ordered Cd$_{0.5}$Zn$_{0.5}$S$_{2}$C$_{2}$N$_{2}$ (space group I-4, No. 82) was studied in DD-r²SCANH with spin-orbit coupling, where its excess of the least direct gap over the band gap by DD-r2SCANH equals 0.17 eV.

Within RPBE against the same mixture, Cs2SnGeBr6 (space group P21/m) (compare: mixture) is found to have an energy in RPBE above the mixture of its competing phases of -74 meV per atom.

YAuIn (space group P-62m, No. 189) was studied in DFT (r2SCAN), where its phonon-limited resistivity at 300 K along the best direction in r2SCAN equals 16.46 μΩ cm, its ratio of the highest to the lowest resistivity by direction in r2SCAN equals 6.19, its phonon-limited resistivity at 77 K by Ziman's formula in r2SCAN equals 8.00 μΩ cm, its rise of the phonon-limited resistivity with temperature at 300 K in r2SCAN equals 0.343 % per K, its Drude lifetime of the electrons at 300 K in r2SCAN equals 11.2 fs and its plasma energy in r2SCAN equals 3.42 eV.

SrMgHg$_{2}$ (space group Fm-3m, No. 225) was studied in DFT (r2SCAN), where its net magnetic moment equals 0.00 μB per atom.

lanthanum oxyselenide (La$_{2}$O$_{2}$Se) (space group P-3m1, No. 164) was studied in hybrid DFT (HSE06), where its computed least direct gap equals 3.65 eV.

Within DFT (r2SCAN), YCuSi (space group P-6m2, No. 187) is found to have a formation energy of -0.71 eV per atom.

In the lab, LaRh2 (Fd-3m) shows a volume of 18.63 Å³/atom (diffraction). Within DFT (r2SCAN), C15 LaRh$_{2}$ is found to have a volume of 18.7 Å³ per atom.

ZnSnPo$_{2}$ (space group P3m1, No. 156) was studied in r²SCAN+rVV10, where its formation energy equals -0.15 eV per atom.

thallium(I) nitrate (TlNO$_{3}$) (space group R3m, No. 160) was studied in hybrid DFT (HSE06), where its computed band gap equals 4.50 eV.

BaMgBiAs (space group I4/mmm, No. 139) was studied in r²SCAN+rVV10, where its net magnetic moment equals 0.00 μB per atom.

Within r²SCANh, Sn2SiSe4 (space group Pc) is found to have a net magnetic moment of 0.00 μB per atom.

Within DFT (r2SCAN), Nb$_{2}$Ni (space group I4/mcm, No. 140) is found to have a formation energy of -0.17 eV per atom.

Within DFT (r2SCAN), HfO(ClO$_{2}$)$_{2}$ (space group C222, No. 21) (remark: without LO-TO splitting) is found to have a highest zone-center phonon frequency of 860 cm⁻¹.

Within hybrid DFT (HSE06), Li$_{2}$CeBr$_{6}$ (space group P-31m, No. 162) is found to have a computed least direct gap of 2.30 eV.

Within DFT (r2SCAN), ScSn2TaO6 (space group R3m) is found to have a volume of 13.8 Å³ per atom.

Within r²SCAN+rVV10, LiBa$_{2}$AlS$_{4}$ (space group P2$_{1}$/m, No. 11) is found to have a hole mass in the heaviest direction of 8.89 mₑ, a holes' distance to the next band at their edge of 0.21 eV, a least vertical distance from the electrons' band to the next, near its edge of 1.08 eV and a holes' least distance to the next band, among the states near their edge of 0.09 eV.

Within DFT (r2SCAN), NaAgAl (space group Cmcm, No. 63) is found to have a formation energy of -0.07 eV per atom.

Cs$_{2}$SnS$_{3}$ (space group Cmcm, No. 63) was studied in r²SCAN+rVV10 (remark: without LO-TO splitting), where its highest zone-center phonon frequency equals 373 cm⁻¹.

Within DFT (r2SCAN), ZrTi$_{2}$AlH (space group P4/mmm, No. 123) is found to have a net magnetic moment of 0.00 μB per atom.

Within G0W0 with spin-orbit coupling, Na$_{5}$MgSnSb (space group Pmmn, No. 59) is found to have a computed band gap of 0.80 eV.

Within r²SCAN+D4, zirconium tritelluride (ZrTe$_{3}$) (space group P2$_{1}$/m, No. 11) is found to have a plasmonic quality −ε1/ε2 at 633 nm of 0.00, a reflectance at 633 nm of 39 % and a share of sunlight that a flat surface absorbs of 58 %.

Within DFT (r2SCAN), HfGeH (space group Cmcm) is found to have a formation energy of -0.31 eV per atom.

CsPO2Se (space group P-1) was studied in r²SCAN+rVV10, where its highest vibration at Γ, without the longitudinal shift equals 1217 cm⁻¹, its scattering efficiency of the strongest Raman line between 120 and 400 cm⁻¹ equals 60.8 10⁻⁹ per cm and steradian, its scattering efficiency of all the Raman lines between 120 and 400 cm⁻¹, longitudinal ones aside equals 314.8 10⁻⁹ per cm and steradian and its share of the strongest Raman line between 120 and 400 cm⁻¹ in the spectrum's area equals 10 %.

tetragonal PbTiO3 (space group P4mm) was studied in DFT (r2SCAN) (remark: or more), where its electron mass in the heaviest direction equals 50 mₑ.